Calculated properties

According to r²SCAN, the point defect Rh_Al in calcium titanate-type magnesium aluminate (1 in 12) has a unit-cell edge length a of 2.793 Å, a b-axis length of 9.222 Å, a c-axis length of 9.411 Å, an average of the 6 shortest interatomic distances from the doping site of 2.027 Å and an atomic volume change ΔΩ/Ω0 of 1.617 %.
According to HSE06, YBO2Se [No. 36] has a unit-cell edge length a of 5.617 Å, a b-axis length of 16.58 Å, a c-axis length of 4.172 Å, a crystallographic density Dx of 3.602 g/cm³, an average nearest-neighbor distance of 1.823 Å and a minimum interatomic distance of 1.320 Å. In the lab, it shows a = 5.662, b = 16.586 Å (on the paper's own axes).
According to r²SCAN, the point defect Li_Mg in MgCuIn4 [No. 140] (1 in 4) has a unit-cell edge length a of 6.863 Å, a c-axis length of 11.14 Å, an average of the 10 shortest interatomic distances from the doping site of 2.924 Å and an atomic volume change ΔΩ/Ω0 of -1.444 %.
According to r²SCAN, the point defect Cl_Se (site 1 of 2) in SrCa5Se6 [No. 12] (1 in 18) has a unit-cell edge length a of 7.320 Å, a b-axis length of 12.69 Å, a c-axis length of 7.319 Å, an average of the 6 shortest interatomic distances from the doping site of 3.069 Å and an atomic volume change ΔΩ/Ω0 of -0.741 %.
According to PBEsol, a thin (100)-oriented layer of Au2Ag3 (about 10 Å thick) has a unit-cell edge length a of 5.010 Å, a b-axis length of 7.408 Å, an average nearest-neighbor distance of 2.777 Å and a thickness excluding van der Waals radii of 7.218 Å.
At the HSE06 level, the point defect Pt_Sc in wolframite-type scandium tantalate (12.5% Pt) shows a unit-cell edge length a of 4.793 Å, a b-axis length of 5.705 Å, a c-axis length of 5.105 Å, an average of the 6 shortest interatomic distances from the doping site of 2.108 Å and an atomic volume change ΔΩ/Ω0 of 0.101 %.
According to r2SCAN+D3(BJ), the point defect Te_S (next to 3 Sn) in Sn3GeS4Se4 [No. 10] (1 in 8) has a unit-cell edge length a of 6.211 Å, a b-axis length of 3.713 Å, a c-axis length of 12.85 Å, an average of the 3 shortest interatomic distances from the doping site of 2.869 Å and an atomic volume change ΔΩ/Ω0 of 2.986 %.
At the PBEsol level, the point defect Fe_Co (next to 8 Ga) in Co3ZnGa2 [No. 123] (1 in 12) shows a unit-cell edge length a of 2.837 Å, a c-axis length of 8.492 Å, an average of the 8 shortest interatomic distances from the doping site of 2.459 Å and an atomic volume change ΔΩ/Ω0 of 0.075 %.